Computed values

Within PBEsol, the (110) surface of rutile WO2 in P42/mnm (14.0 Å film) is found to have a density of states within about 0.2 eV of the Fermi level of 0.324 states/eV per atom.
NaGaSi2O6 in C2/c was studied in PBEsol, where its calculated band gap equals 4.38 eV.
Within PBE, ordered Ta0.5Nb0.5C(010) in C2/m, #12 (4.7 Å thin film) (remark: doubtful: it includes the strain energy of another functional's geometry) is found to have a surface energy of 3.32 J/m².
Within PBEsol, aluminum-site cadmium in Al2SrSi2 in P-3m1, #164 (on 1 of 12 sublattice sites) is found to have a substitution energy of 0.62 eV.
Within MACE-MPA-0 (machine-learned potential), Ge4Te3S in R3m is found to have an elastic constant C44 of 20.40 GPa, a highest zone-centre vibration of the computed cell of 207.7 cm⁻¹, an energy of mixing from GeTe and GeS in the R3m structure of 4.228 meV/atom, a Poisson's ratio (Hill average) of 0.294, a longitudinal speed of sound in a polycrystal of 3.124 km/s and a transverse speed of sound in a polycrystal of 1.686 km/s.
ordered Hf0.5Ti0.5Se2(110) in I41/amd, #141 (12.5 Å thin film) was studied in PBEsol, where its electron affinity equals 5.15 eV.
Within PBEsol, ordered ZnS0.4Te0.6(11-20) in R3m, #160 (4.1 Å thin film) is found to have an electron affinity of 3.04 eV.
Ga2InAs3(110) in Cmc21, #36 (8.0 Å thin film) was studied in PBE, where its electron affinity equals 3.75 eV.
divanadium nitride (V2N) in I41/amd, #141 was studied in PBEsol, where its volume equals 10.4 Å³ per atom.
Within LDA, calcium sulphide (CaS) in I4/mmm, #139 (at a (001) biaxial strain of -1.5%) is found to have a calculated widest gap near the Fermi level of 2.103 eV and a calculated gap between filled and empty levels of 2.103 eV. When unstrained CaS (Fm-3m) is measured, the band gap is 4.5 eV.
Germanium-site aluminum in GeSi3C3Sn in P3m1, #156 (on 1 of 4 sublattice sites) was studied in SCAN (remark: doubtful: it includes the strain energy of another functional's geometry), where its substitution energy equals 0.01 eV.
Within PW91, HfTi2Si3C6 in P31m (remark: doubtful: it includes the strain energy of another functional's geometry) is found to have an energy of mixing from HfSiC2 and TiSiC2 in the P3m1 structure of -7.045 meV/atom.